revPBE gives VCoSi in F-43m (+3% uniaxial strain along [001], other dimensions held) a calculated band gap of 0.50 eV. rev-vdW-DF2 gives MoReSe4 in P-6m2 an energy of formation of -0.38 eV per atom. mBJ gives NaZnCO3F in P-6m2 (at 4 GPa) (remark: doubtful) a hole mass (harmonic mean over directions) of 4.118 m_e. PET-MAD-S 1.6 (machine-learned potential) gives Cu3In2Li in P-3m1, #164 a bulk modulus of 64 GPa. PBE+SOC predicts that Si4TaW in C2/m, #12 has a density of states within about 0.2 eV of the Fermi level of 0.242 states/eV per atom. DFT (PBEsol) gives Mo7W in P2/m, #10 (+3.6% shear strain between [001] and [010]) a density of states within about 0.2 eV of the Fermi level of 0.631 states/eV per atom, an energy relative to the unstrained cell of 7.254 meV/atom and a shear stress of 4.332 GPa. PBE+U gives LiBiCr2O6 in Cmm2 an energy of formation of -1.91 eV per atom. hybrid DFT (HSE06) predicts that GaN7Sc6 in C2/m, #12 has a calculated band gap of 1.27 eV. SevenNet-0 (machine-learned potential) gives ZrOSe in P4/nmm an elastic constant C44 of 59.42 GPa, a Poisson's ratio (Hill average) of 0.344, a longitudinal speed of sound in a polycrystal of 5.673 km/s, a transverse speed of sound in a polycrystal of 2.763 km/s and an elastic Debye temperature of 371.6 K. DFT (r2SCAN) gives a sheet of P2Se3 (+2% uniaxial strain in its plane, at right angles to a shortest lattice vector, other dimensions held) an electron affinity of 3.56 eV. MACE-MPA-0 (machine-learned potential) gives copper aluminum oxide in P3m1, #156 an elastic constant C44 of 24.47 GPa. Measurements on unstrained Pb2Se4Si (P21/c) find a volume of 27.97 Å³/atom (diffraction). PET-OMAD-S (machine-learned potential) gives Pb2Se4Si in P21/c, #14 (+0.75% biaxial strain in the (001) plane) a volume of 28.0 Å³ per atom.